Simulation summary

crystal  symmetry  system  functional  remark  result  expt.
monoclinic lanthanum scandium aluminum oxide La2ScAlO6  C2/m  -1.5% biaxial strain in the (100) plane  r2SCAN  doubtful  hole mass (harmonic mean over directions) 1.444 m_e  -
tetragonal HfZrAs3Se  P4mm  +3% biaxial strain in the (110) plane, other dimensions held  PET-OMat-S (machine-learned potential)  -  energy relative to the unstrained cell 27.20 meV/atom; mean in-plane stress, positive in tension 6.728 GPa  -
MgCdZnTe3  P3m1  -  r2SCAN  -  volume 32.5 Å³ per atom  -
monoclinic niobium tungsten nickel silicide Nb3WNi4Si4  Pm  -0.8% biaxial strain in the (001) plane  PET-MAD-S 1.6 (machine-learned potential)  -  energy relative to the unstrained cell 1.882 meV/atom; mean in-plane stress, positive in tension -2.939 GPa  -
orthorhombic lead nickel oxide PbNi2O3  Cmmm  at 6 GPa  TPSS  -  density of states within about 0.2 eV of the Fermi level 0.505 states/eV per atom; spin polarisation near the Fermi level -43.05 %; largest spin moment on one atom 0.477 μB  -
orthorhombic titanium nickel germanide TiNiGe  Pnma  at 6 GPa  PBEsol  -  lattice constant a 6.098 Å; lattice constant b 3.668 Å; lattice constant c 7.009 Å; density 7.593 g/cm³; mean distance to the nearest neighbour 2.398 Å; shortest distance from Ni to its first shell of neighbours 2.319 Å  TiNiGe (NiTiSi type, Pnma) at ambient pressure: density = 7.11 g/cm³ (293 K, X-ray density, X-ray diffraction); TiNiGe (Pnma): a = 6.244, b = 3.747, c = 7.147 Å (powder, experimental cell quoted from ICSD 53862, on the paper's own axes)
tetragonal ordered Sc0.5In0.5N  P4/mmm  +1.5% uniaxial strain along [001]  PBEsol  -  mean transverse strain -0.390 %  -
tetragonal ordered Mg0.6Cd0.4O  I4/mmm  -  PBE  -  hole mass (harmonic mean over directions) 0.734 m_e  -
tetragonal LaTiO2S  P4/mmm  -  WC  -  calculated band gap 0.00 eV  -
tetragonal ordered CaSn0.5Ge0.5F4  P4mm  -  LDA  doubtful: it includes the strain energy of another functional's geometry  formation energy -3.20 eV per atom  -
trigonal ordered Ge0.25Si0.75O2  P312  -  r2SCAN  -  formation energy -2.71 eV per atom  -
orthorhombic titanium nickel silicide TiNiSi4  Amm2  at 2.5 GPa  PBEsol  doubtful: the average over energy may be far from the value at the Fermi level itself, and can even change the other way  density of states within about 0.2 eV of the Fermi level 0.559 states/eV per atom  -
corundum V2O3  R-3c  at 15 GPa  PBEsol  -  volume 8.9 Å³ per atom  V2O3 (R-3c) at ambient pressure: volume = 9.88 Å³/atom (diffraction)
monoclinic ZnGeO2  C2/m  -  rev-vdW-DF2  -  formation energy -1.22 eV per atom  -
Al2BN3  P63mc  -  PET-OMat-S (machine-learned potential)  -  volume 9.1 Å³ per atom  -
FeBiSbTe4  -  sheet  LDA  -  net magnetic moment 0.51 μB per atom  -
monoclinic ordered Ta1.6Nb0.4C  C2/m  +1.5% uniaxial strain along [100]  PET-OMat-S (machine-learned potential)  -  energy relative to the unstrained cell 3.032 meV/atom; uniaxial stress, positive in tension 4.329 GPa  -
monoclinic ordered InAs0.25P0.75  Pm  -  PBE  -  volume 27.1 Å³ per atom  -
tetragonal iron carbide Fe3C2  I4/mmm  +1% biaxial strain in the (001) plane  PBE  -  density of states within about 0.2 eV of the Fermi level 0.979 states/eV per atom; spin polarisation near the Fermi level -44.28 %; largest spin moment on one atom 2.105 μB; mean in-plane stress, positive in tension 4.515 GPa  -
zircon (ZrSiO4)  -  -4.5% uniaxial strain along [110]  r2SCAN  -  static dielectric constant 12.3  unstrained ZrSiO4 (tetragonal, I41/amd): static permittivity = 12
rhombohedral scandium yttrium oxide ScYO3  R-3  -  LDA  -  volume 12.5 Å³ per atom  -
Cs2TiCl6  Fm-3m  at 6 GPa  r2SCAN  -  lattice constant a 9.572 Å; density 3.987 g/cm³; mean distance to the nearest neighbour 2.563 Å; shortest distance from Cs to its first shell of neighbours 3.385 Å; longest distance from Cs to its first shell of neighbours 3.385 Å; change in volume -20.09 %  Cs2TiCl6 (Fm-3m) at ambient pressure: density = 3.28 g/cm³ (298 K); Cs2TiCl6 (K2PtCl6 type (J1_1), Fm-3m) at ambient pressure: a = 10.24 Å
tetragonal strontium titanium manganese oxide Sr2TiMnO6  P4/mmm  -1.6% biaxial strain in the (001) plane  SevenNet-l3i5 (machine-learned potential)  not the ground state  energy relative to the unstrained cell 4.860 meV/atom; mean in-plane stress, positive in tension -4.136 GPa  -
cubic Na6NI3  Fm-3m  -  PBEsol  -  volume 29.9 Å³ per atom  -
monoclinic ordered Hf0.5Zr0.5O2  Pc  -  PBE  -  calculated smallest direct gap 4.167 eV  -
orthorhombic magnesium tin oxide MgSnO2  Amm2  -  PBE+D3(BJ)  -  volume 13.6 Å³ per atom  -
GeSiO4  P21  +0.5% uniaxial strain along [100]  PBEsol  -  volume 15.7 Å³ per atom  -
CuMnO2  P-1  at 3 GPa  PBE  -  largest spin moment on one atom 3.524 μB  CuMnO2 (triclinic, magnetically ordered, P-1) at ambient pressure: ordered moment = 3.05 μB (powder, for Mn, earlier neutron diffraction)
monoclinic ordered RbKSe1.5S1.5  Cm  -  PET-MAD-S 1.6 (machine-learned potential)  -  lowest optical phonon at the zone centre (negative if imaginary) 42.88 cm⁻¹  -
WNb2C3  P-3m1  +1% biaxial strain in the (0001) plane  r2SCAN  -  density of states within about 0.2 eV of the Fermi level 0.396 states/eV per atom  -
Fe5NiO8  R-3m  -0.5% biaxial strain in the (0001) plane  PBE  not the ground state  lattice constant a 5.930 Å; lattice constant c 14.72 Å; density 5.175 g/cm³; mean distance to the nearest neighbour 1.957 Å; shortest distance from Fe to its first shell of neighbours 1.916 Å; longest distance from Fe to its first shell of neighbours 2.064 Å  -
cubic niobium stannide  Pm-3m  at 1.5 GPa  r2SCAN  -  calculated band gap 0.00 eV  Nb3Sn (A15, Pm-3n) at ambient pressure: band gap = 0 eV (a metal, no gap)